Simulation summary

formula, space group, method, unit cell dimension a [Å], b-axis length [Å], c [Å], unit-cell angle β [°], measured
Rb3Ta2AsS11, Cc, r2SCAN+D4, 14.548, 12.920, 9.653, 99.17, -
RbAuCl4, C2/c, revTPSS, 12.605, 6.080, 10.259, 101.45, "b = 5.902 Å (crystal structure determination, on the paper's own axes)"